Simulation summary

1. tetragonal Hg₂BrI [I4mm], biaxially strained by +3% in the (110) plane: GGA-PBEsol a-axis length 4.781 Å, lattice parameter c 11.77 Å, ρ_calc 7.513 g/cm3, average nearest-neighbor distance ⟨dNN⟩ 2.662 Å, shortest Br nearest-neighbour distance 2.625 Å, first-shell Br bond distance (max.) 2.625 Å
2. cubic GeCO₄ [F4̄3m]: LDA theoretical bandgap energy 3.99 eV
3. PdCuNiSn [F-43m], at 5 GPa: GGA-PBE average volume per atom 14.4 Å3/atom
4. tetragonal Cs₂AgScCl₆ [P4/mmm]: GGA-PBEsol (remark: without LO-TO splitting) maximum zone-center phonon frequency (no LO-TO splitting) 351 1/cm
5. zinc-blende ZnS [F-43m]: GGA-PBEsol G_VRH 34.67 GPa, Young's modulus E in the Hill approximation 90.74 GPa, elastic tensor component C11 107.1 GPa, elastic tensor component C12 64.99 GPa, elastic tensor component C44 48.41 GPa [observed: shear modulus = 31.5 GPa (295 K, Voigt-Reuss-Hill average of measured elastic constants), Young's modulus = 74 GPa (polycrystal, CVD, treated at high temperature and pressure), C11 = 107.9 GPa (cubic, single crystal, 298 K), C12 = 64.4 GPa (zincblende, single crystal, 298 K), C44 = 44.3 GPa (zincblende, single crystal, 298 K)]
6. trigonal Al₂AsSb [P3m1]: GGA-PBE a-axis length 4.216 Å, lattice parameter c 6.949 Å, ρ_calc 3.891 g/cm3, average nearest-neighbor distance ⟨dNN⟩ 2.544 Å
7. trigonal Pb₃HfTi₂O₉ [P3̄m1]: r²SCAN average volume per atom 12.9 Å3/atom
8. tetragonal GaAl₃N₄ [P4̄m2], biaxially strained by -3.6% in the (110) plane: CHGNet 0.3.0 (machine-learned potential) E(ε) − E(0) 15.31 meV/atom, average in-plane normal stress (+ tensile, − compressive) -6.337 GPa